First-principles data

* L10 NiFe (P4/mmm): r2SCAN meta-GGA elastic constant C13 152.7 GPa, elastic constant C33 300.6 GPa, elastic constant C44 116.1 GPa, max. atomic spin moment ms 2.956 μ_B, Voigt-Reuss-Hill Poisson ratio ν_VRH 0.318, longitudinal sound velocity vl (polycrystalline) 5.933 km s⁻¹ [lab value: Fe0.5Ni0.5 (alloy, Fm-3m): ordered moment = 2.6 μB (for Fe, neutron diffraction and magnetometry)]
* rutile GeO₂ (P4₂/mnm): PET-OMat-S (machine-learned potential) elastic constant C13 145.8 GPa, elastic constant C33 490.1 GPa, elastic constant C44 133.7 GPa [lab value: C13 = 187.4 GPa (single crystal, ultrasonics), C33 = 599.4 GPa (single crystal, ultrasonics), C44 = 161.5 GPa (rutile structure, 298 K)]
* MnIr₂Co (P4/mmm): r2SCAN+rVV10 (remark: doubtful) elastic constant C13 195.7 GPa, elastic constant C33 350.0 GPa, elastic constant C44 177.4 GPa, max. atomic spin moment ms 3.463 μ_B, element-resolved orbital moment for the most magnetic element 0.045 μ_B, Voigt-Reuss-Hill Poisson ratio ν_VRH 0.261
* SrMgCoGa2 (P4/mmm): GGA-PBEsol elastic constant C13 7.72 GPa, elastic constant C33 155.4 GPa, elastic constant C44 17.92 GPa, max. Γ phonon freq. (computed cell) 397.1 cm⁻¹, Voigt-Reuss-Hill Poisson ratio ν_VRH 0.263, longitudinal sound velocity vl (polycrystalline) 4.747 km s⁻¹
* CaCoAuGe₂ (I-4m2): GGA-PBEsol elastic constant C13 77.52 GPa, elastic constant C33 165.3 GPa, elastic constant C44 45.38 GPa, max. Γ phonon freq. (computed cell) 245.2 cm⁻¹, max. atomic spin moment ms 1.125 μ_B, Voigt-Reuss-Hill Poisson ratio ν_VRH 0.309
* Pu2Ir3Rh3B4 (P6/mmm), 1 + 1 superlattice: GGA-PBEsol elastic constant C13 195.5 GPa, elastic constant C33 381.6 GPa, elastic constant C44 141.2 GPa, max. atomic spin moment ms 4.797 μ_B, Voigt-Reuss-Hill Poisson ratio ν_VRH 0.295, longitudinal sound velocity vl (polycrystalline) 5.215 km s⁻¹
* MnCuCo₄Sn₂ (P4/mmm), superlattice period 1 + 1: r2SCAN meta-GGA (remark: doubtful: it relaxed to a cell whose proportions differ from the given one's by over 8%) elastic constant C13 125.1 GPa, elastic constant C33 195.9 GPa, elastic constant C44 118.8 GPa, max. atomic spin moment ms 3.549 μ_B, Voigt-Reuss-Hill Poisson ratio ν_VRH 0.282, longitudinal sound velocity vl (polycrystalline) 5.185 km s⁻¹